According to revPBE, the (110) facet of NbP (I4_1md) (film thickness 5.9 Å) has a WF of 3.7 eV.

At the GW (G₀W₀@PBE) level, CsRbLiInCl6 (F-43m) shows a calculated E_g of 5.4 eV.

At the PBE level, As on the Si site (As_Si) (12-fold site) in TiSi2 (C2/c) (1 out of 20) (remark: doubtful: it includes the strain energy of another functional's geometry) shows a substitution energy of 0.6 eV.

At the PET-OMat-S (machine-learned potential) level, Mg3ZnSn2Ge2N8 (P1) shows a G_H of 73.99 GPa, a Young's modulus E in the Hill approximation of 186.9 GPa, a maximum phonon frequency at Γ (simulation cell) of 686.9 cm^-1, a mixing enthalpy with respect to Pc Zn2SnGeN4 and Pc Mg2SnGeN4 of -3.424 meV per atom, a ν_VRH of 0.263 and an aggregate compressional wave velocity V_P of 6.777 km s⁻¹.

According to PBEsol, CdZnO2 (P3m1) has a formation energy per atom of -1.2 eV per atom.

According to LDA, the (110) surface of rock-salt TaC (Fm-3m) (12.6 Å film) has a density of states within about 0.2 eV of the Fermi energy of 0.404 states/eV per atom.

At the PET-MAD-S 1.6 (machine-learned potential) level, Cd4SeS3 (P-43m) shows a Debye temperature (elastic) of 194.4 K.

At the revPBE+D3(BJ) level, the (110) facet of zinc-blende InN (film thickness 7.1 Å) shows a VBM depth below vacuum of 5.1 eV.

According to PBEsol, the (100) facet of WMo5 (P2/m) (film thickness 10.9 Å) has a surface energy per unit area of 3.3 J/m².

According to PBEsol, CdO (Fm-3m) has a density of states within about 0.2 eV of the Fermi energy of 0.234 states/eV per atom and an average v_F of 2.346 10⁵ m/s.

According to HSE06, the (100) facet of In3P2As (I-4m2) (film thickness 6.4 Å) has a VBM depth below vacuum of 5.5 eV.

According to HSEsol, AuI (P4_2/ncm) has a calculated E_g of 2.1 eV.

According to vdW-DF-cx, a neutral Se vacancy (next to 2 Bi and 1 Sb) in a sheet of BiSbSe2Te (20-atom cell) has a VBM depth below vacuum of 5.2 eV.

At the PBE level, A-La2O3 shows a calculated E_g of 3.9 eV. Experiment gives it a band gap of 5.4 eV (single crystal, optical absorption edge).

At the PBEsol level, a neutral Cu vacancy (V_Cu) (site 3 of 3) in η2-AlCu (supercell size: 30 atoms, chemical potential limit: Cu-rich) shows an energy of formation of 0.9 eV.

According to SevenNet-l3i5 (machine-learned potential), the (100) surface of Al3As2Sb (Imm2) (6.2 Å film) has a surface energy per unit area of 0.6 J/m².